{"compound": "ordered Hf0.5Zr0.5GeO4", "space_group": "I-4", "system": "Bi replacing Ge (Bi(Ge)) (site 2 of 2), 1 out of 4", "method": "B3LYP", "computed largest Eg near the Fermi energy [eV]": 2.509, "computed E_gap (HOMO-LUMO) [eV]": 1.278, "net spin magnetisation per cell [μ_B]": 1, "maximum site-projected spin moment [μ_B]": 0.170}
{"compound": "GeBi4Te7", "space_group": "P-3m1", "system": "neutral Ge on the Bi site (Ge(Bi)) (site 2 of 2), supercell of 36 atoms", "method": "r2SCAN+rVV10", "computed largest Eg near the Fermi energy [eV]": 0.536, "computed E_gap (HOMO-LUMO) [eV]": 0.000, "experiment": "undoped GeBi4Te7 (P-3m1): band gap 0.22 eV (0 K)"}
{"compound": "alpha-Si3N4", "space_group": "P31c", "method": "PBE0", "computed largest Eg near the Fermi energy [eV]": 6.888, "computed E_gap (HOMO-LUMO) [eV]": 6.888, "experiment": "optical gap 5.6 eV (powder, diffuse reflectance edge)"}
{"compound": "Ge3Si5", "space_group": "Pm", "system": "As substituting for Si (site 1 of 5), 1 in 20", "method": "GFN1-xTB (tight binding)", "computed largest Eg near the Fermi energy [eV]": 0.431, "computed E_gap (HOMO-LUMO) [eV]": 0.000}
{"compound": "MgO", "space_group": "Fm-3m", "system": "neutral F interstitial, 54-atom cell", "method": "r2SCAN", "computed largest Eg near the Fermi energy [eV]": 2.766, "computed E_gap (HOMO-LUMO) [eV]": 2.260, "experiment": "undoped MgO (rock-salt, Fm-3m): band gap 7.8 eV (approximate)"}
{"compound": "ordered W0.25Mo0.75Te2", "space_group": "Pmm2", "method": "PBE", "computed largest Eg near the Fermi energy [eV]": 0.740, "computed E_gap (HOMO-LUMO) [eV]": 0.740}
{"compound": "ordered In0.5Ga0.5P0.5As0.5", "space_group": "C222", "system": "-2.4% biaxial strain in the (110) plane, indexed on the ordered cell", "method": "HSE06@PBE", "computed largest Eg near the Fermi energy [eV]": 0.942, "computed E_gap (HOMO-LUMO) [eV]": 0.942}
{"compound": "SnSi5", "space_group": "Fmm2", "system": "neutral Si on the Sn site (Si(Sn)) (site 2 of 2), supercell of 36 atoms", "method": "PBE", "computed largest Eg near the Fermi energy [eV]": 0.202}
{"compound": "LaScAl2O6", "space_group": "Imm2", "system": "Sn substituting for Al, 1 in 8", "method": "LDA", "computed largest Eg near the Fermi energy [eV]": 3.788, "computed E_gap (HOMO-LUMO) [eV]": 0.000}
{"compound": "wurtzite GeC", "space_group": "P63mc", "system": "neutral Ge interstitial, 48-atom cell", "method": "GFN1-xTB (tight binding)", "remark": "doubtful", "computed largest Eg near the Fermi energy [eV]": 1.251}
{"compound": "carborundum (SiC)", "space_group": "R-3m", "system": "As replacing Si (As(Si)), 1 out of 14", "method": "GFN1-xTB (tight binding)", "computed largest Eg near the Fermi energy [eV]": 0.899, "computed E_gap (HOMO-LUMO) [eV]": 0.000, "experiment": "undoped SiC (4H): band gap 3.2 eV (approximate value)"}
{"compound": "HfSSe", "space_group": "P-3m1", "method": "HSE06", "computed largest Eg near the Fermi energy [eV]": 1.013, "computed E_gap (HOMO-LUMO) [eV]": 1.013}